How well do first-principles methods describe CoP2O6 (C2/c)?

Volume: calculated: r2SCAN+U 11.92 Å³/atom; r²SCAN 11.8 Å³/atom; r2SCAN+U+rVV10 11.69 Å³/atom | measured: 11.84 Å³/atom (diffraction)